First-principles data

When TaAlO4 in #60 ((010) plane strained biaxially by +1.6%) is calculated with DFT-PBEsol, the atomic volume is 10.2 Å³/atom. As measured, unstrained TaAlO4 (Pbcn) has a volume of 10.06 Å³/atom (diffraction).
We ran PET-MAD-S 1.6 (machine-learned potential) on NiMoRuSi6 in #107 (under 4.5 GPa pressure) and found that its atomic volume is 14.0 Å³/atom.